Computed values

With GGA-PBE, we obtain for a two-dimensional (2D) nanosheet of TiSeTe (in the MoSeTe lattice) a calculated band gap of 0.00 eV. In experiments on MgZnO2 (alloy, P63mc), the band gap is 4.5 eV (film). With HSE06@PBE, we obtain for MgZnO2 in P3m1 (+2% biaxial strain in the (0001) plane, other dimensions held) a calculated band gap of 3.33 eV. With r²SCAN, we obtain for ordered W0.5Mo0.5 in Cmmm, no. 65 (biaxially strained by +4.5% in the (010) plane, cell otherwise fixed) a calculated band gap of 0.00 eV. With PBE+D3(BJ), we obtain for Mo3PtS8 in P-6m2, no. 187 a calculated band gap of 0.00 eV. Calculations on Ge3Si5C5Sn3 in R3m (+3% biaxial strain in the (0001) plane) with GGA-PBEsol yield a calculated band gap of 0.00 eV. Calculations on B2 IrAl in Pm-3m with vdW-DF-C09 yield a calculated band gap of 0.00 eV. Calculations on ordered Sc0.25Ga0.5Al0.25N in P-42m, no. 111 with LDA (VWN) yield a calculated band gap of 2.56 eV. Measurements on unstrained TiO2 (brookite, Pbca) find a band gap of 3.2 eV (approximate). With HSE, we obtain for brookite TiO2 (+1% isotropic strain within the (001) plane) a calculated band gap of 3.86 eV. With GGA-PBEsol, we obtain for Pb2ZrTiO6 in P4/mmm (at 5 GPa) a calculated band gap of 2.20 eV. With HSEsol, we obtain for Sc3InAl2N6 in P3m1, no. 156 a calculated band gap of 1.57 eV. Calculations on GaHg in P213 (-2% uniaxial strain along [001]) with LDA yield a calculated band gap of 0.00 eV. Calculations on Ta2MoN3 in P-6m2, no. 187 with r²SCAN yield a calculated band gap of 0.00 eV. With GW (G₀W₀@PBE), we obtain for SeS2 in C2 (P1 order with 33% unlike pairs) a calculated band gap of 2.20 eV. Calculations on AlBN2 in Pmm2, no. 25 (at 6 GPa) with PBE0 (remark: doubtful: the step to a band edge, which was taken from another method's bands, may not hold here) yield a calculated band gap of 4.61 eV. Calculations on ordered HgS0.5Se0.25Te0.25 in Pmmm, no. 47 with PBEsol+SOC yield a calculated band gap of 0.00 eV. As measured, unstrained GeSe (orthorhombic, Pnma) has a band gap of 1.16 eV. With HSE, we obtain for GeSe in Fm-3m, no. 225 (in the SnSe lattice) a calculated band gap of 0.75 eV. Experiment gives Cu (Fm-3m) at ambient pressure a band gap of 0 eV (a metal, no gap). Calculations on Cu (at 10 GPa) with GGA-PBE yield a calculated band gap of 0.00 eV. With HSE06@PBE, we obtain for Na2ZnS2 in P2_1/c, no. 14 a calculated band gap of 3.31 eV. With WC, we obtain for a two-dimensional (2D) nanosheet of NiO (+2.4% in-plane uniaxial strain perpendicular to the shortest lattice vector) a calculated band gap of 0.00 eV. Calculations on InGa2AlS6 in R3 with HSE06@PBE yield a calculated band gap of 2.03 eV. With PW91, we obtain for ordered Zr0.25Ti1.75N in Cm, no. 8 (+1% isotropic strain within the (001) plane) a calculated band gap of 0.00 eV. Calculations on TaC in P63/mmc (at 10 GPa) with r²SCAN+rVV10 yield a calculated band gap of 0.00 eV. As measured, unstrained SrTiO3 (cubic perovskite, Pm-3m) has a band gap of 3.3 eV (indirect, approximate). With PBE0, we obtain for cubic SrTiO3 in Pm-3m, no. 221 (biaxially strained by +2.4% in the (110) plane, cell otherwise fixed) a calculated band gap of 3.90 eV. Measurements on BaZr0.5Ti0.5O3 (alloy, Pm-3m) at ambient pressure find a band gap of 3.3 eV (diffuse reflectance). Calculations on ordered BaZr0.5Ti0.5O3 in Pmm2, no. 25 (at 4 GPa) with GGA-PBE yield a calculated band gap of 2.34 eV.